Simulation summary

Ag1 W3 (#10), neutral Ag on the W site (site 2 of 2), 24-atom cell, Ag-rich
functional: MACE-MPA-0 (machine-learned potential)
defect formation energy: 1.77 eV

wurtzite AlSb
functional: PET-OMAD-S (machine-learned potential)
volume: 29.1 Å³/atom
experimental value: AlSb (F-43m): volume = 28.86 Å³/atom (diffraction)

SnSSe (P63mc), sheet, 1 layer
functional: HSE06@PBE
calculated smallest direct gap: 2.097 eV

(110)-oriented zinc blende AlAs surface, 14.1 Å film
functional: DFT (r2SCAN)
remark: doubtful: it includes the strain energy of another functional's geometry
surface energy: 0.87 J/m2